First-principles data

According to PET-OMAD-S (machine-learned potential), Ca6SeTe5 (space group C2/m, no. 12) has a volume of 30 Å³/atom.

At the DFT-PBEsol level, Zr6N2O (space group P-31m, no. 162) shows a volume of 16 Å³/atom.

At the vdW-DF-cx level, LaTi2CoPd (space group I4mm, no. 107) shows a volume of 19 Å³/atom.

According to DFT-r2SCAN, MgAgGaTe3 (space group Cm) has a volume of 32 Å³/atom.

According to DFT-r2SCAN, TaCo2Ga (space group Fm-3m) has a volume of 13 Å³/atom. As measured, TaCo2Ga (Fm-3m) has a volume of 12.99 Å³/atom (diffraction).

According to DFT-PBEsol, ZrAgPdAl (space group F-43m, no. 216) has a volume of 17 Å³/atom.

According to BEEF-vdW, CaAu2F8 (space group C2/m, no. 12) has a volume of 17 Å³/atom.

At the HISS level, PdPt2Cu (space group P4/mmm) shows a volume of 14 Å³/atom.